Q: What does DD-r2SCANH give for HfSnO4 (Cmmm)?
A: The calculated band gap is 5.04 eV.

Q: What does PBEsol give for K2SeO4 (I4/mmm)?
A: The mean atomic volume is 13.6 Å³ per atom.
In experiments on K2SeO4 (Pnma), the volume is 17.19 Å³/atom (diffraction).

Task: estimate the r²SCAN result for Pt3Ni2 (C2/m).
Answer: frequency of the lowest Γ-point optical mode (negative values denote imaginary frequencies) 93.55 cm⁻¹

Task: estimate the r2SCAN+SOC result for Hf₂InN (#194).
Answer: mean atomic volume 16.7 Å³ per atom

Q: What does HSE12 give for wurtzite AlN?
A: The calculated band gap is 6.05 eV.
Experimentally, it has a band gap of 6.0 eV (direct).

Q: What does AM05 give for SrLiZn (#129)?
A: The heat of formation is -0.05 eV/atom.

Task: estimate the PBEsol result for Mn₃AgAs (#115).
Answer: density ρ 6.242 g/cm3, average nearest-neighbor distance 2.461 Å, lattice parameter along the a axis 4.212 Å, cell length c 5.212 Å and average Ag-site bond length (8 nearest neighbors) 2.789 Å

Task: estimate the PBEsol result for ordered RbAgSe₀.₅Te₀.₅ (#187) (remark: without LO-TO splitting).
Answer: top zone-centre optical mode 165 cm⁻¹